Simulation summary

| Formula | Symmetry | System | Functional | Result | measured |
|---|---|---|---|---|---|
| hexagonal WC | P-6m2 | - | PBEsol | cell length a 2.898 Å; lattice parameter c 2.828 Å; crystal density 15.81 g/cm³; mean nearest-neighbour (NN) spacing 2.191 Å; average nearest-neighbor distance around W (CN = 6) 2.191 Å | a = 2.906, c = 2.836 Å (298 K, grains in Co-bonded hard alloy, nitrided, X-ray diffraction), density 15.77 g/cm³ (hexagonal, theoretical) |
| AlB2-type YB2 | P6/mmm | +1% uniaxial deformation along [11-20] | r2SCAN | mean atomic volume 12.2 Å³/atom | unstrained YB2 (P6/mmm): volume 12.12 Å³/atom (diffraction) |